DFT results

At the r2SCAN level, Al3PSb2 (Pmm2) shows a theoretical smallest direct gap of 0.787 eV. According to r²SCAN+D4, KInSi (P-6m2) has a theoretical smallest direct gap of 0.716 eV. At the PBEsol level, GeS2 (I-42d) (-1.2% biaxial strain in the (110) plane) shows a theoretical smallest direct gap of 2.577 eV. At the WC level, ordered Cd₀.₂₅Zn₀.₇₅Se₀.₂₅Te₀.₇₅ (R3m) (at p = 4 GPa) shows a theoretical smallest direct gap of 1.154 eV. According to RS-DDH, K1 La1 O6 Zr2 (Imm2) has a theoretical smallest direct gap of 5.772 eV. According to r²SCAN+D4, Bi1 La1 O4 (C2/c) has a theoretical smallest direct gap of 1.526 eV. According to RS-DDH, Cl6 Mg1 Zn2 (C2/m) (at the lattice parameters of MgCd₂Cl₆) has a theoretical smallest direct gap of 6.791 eV. According to PBEsol, silver thioaluminate (AgAlS₂) (P3m1) (+3% biaxial (0001) strain at constant perpendicular cell length) has a theoretical smallest direct gap of 1.800 eV. Experimentally, AgAlS2 (I-42d) has a band gap of 3.19 eV (the energy of the direct band-edge exciton, at 300 K, by thermoreflectance spectroscopy, on a single crystal). At the GLLB-SC level, MgB2GeN4 (I-42m) (-2.4% uniaxial strain along [100]) shows a theoretical smallest direct gap of 5.440 eV. According to r²SCAN+D3(BJ), ordered In₀.₄Ga₀.₂Al₀.₄P (I4̄m2) (shear strain of +2.25% between the [110] and [001] directions) has a theoretical smallest direct gap of 1.818 eV. According to PBEsol, As2 Au1 Cs4 Cu1 (C2/m) (+1.5% uniaxial strain parallel to [100]) has a theoretical smallest direct gap of 0.890 eV. At the HSE06 level, ordered CdS₀.₆Te₀.₄ (I4̄m2) shows a theoretical smallest direct gap of 1.371 eV. At the PBE0 level, magnesium carbodiimide (MgCN₂) (R3̄m) ((112̄0) in-plane biaxial strain of +1%) shows a theoretical smallest direct gap of 6.631 eV. At the rVV10 level, chalcostibite CuSbS2 (Pnma) shows a theoretical smallest direct gap of 0.723 eV. When CuSbS2 (Pnma) is measured, the smallest direct gap is 1.6 eV (300 K, optical absorption). According to DD-PBE0+SOC, Bi1 O10 Ta1 V2 (Amm2) (at the lattice parameters of TaNbV₂O₁₀) has a theoretical smallest direct gap of 2.840 eV. At the EV93 level, Al1 Ca1 H6 Na1 (F4̄3m) shows a theoretical smallest direct gap of 3.001 eV. At the HSE06 level, germanous oxide (GeO) (Pmn2₁) shows a theoretical smallest direct gap of 2.799 eV. According to DD-PBE0, alpha-plumbous oxide (P4/nmm) (-3% uniaxial strain parallel to [001]) has a theoretical smallest direct gap of 3.181 eV. Experiment gives unstrained PbO (P4/nmm) a smallest direct gap of 2.84 eV (300 K, optical absorption). At the HSE06 level, Cs2 Pd2 Rb1 S4 Tl1 (Cm) (shear strain of +1.12% between the [001] and [010] directions) shows a theoretical smallest direct gap of 2.355 eV. According to HSE06, IrSnTe (P21/c) (on the lattice of IrSnSe) has a theoretical smallest direct gap of 1.186 eV. At the HSE06+D3(BJ) level, ordered Ge₀.₅Si₀.₅C (P6̄m2) (-1% uniaxial strain parallel to [112̄0]) shows a theoretical smallest direct gap of 2.367 eV, an energy relative to the unstrained cell of 2.099 meV/atom and a uniaxial stress, positive in tension of -4.804 GPa. At the HSE06 level, ordered Sc₀.₂₅Ga₀.₂₅Al₀.₅N (Pmm2) (+4.5% biaxial (001) strain at constant perpendicular cell length) shows a theoretical smallest direct gap of 3.792 eV. According to evGW@r²SCAN, ordered Ga₀.₂₅Al₀.₇₅N (R3m) ((0001) in-plane biaxial strain of -1%) has a theoretical smallest direct gap of 5.275 eV. As measured, Ga0.25Al0.75N (alloy, wurtzite, P63mc) has a band gap of 5.25 eV (film, 300 K, deep-UV photoluminescence). According to PBEsol, As1 B4 N1 P2 (Pmm2) has a theoretical smallest direct gap of 0.187 eV.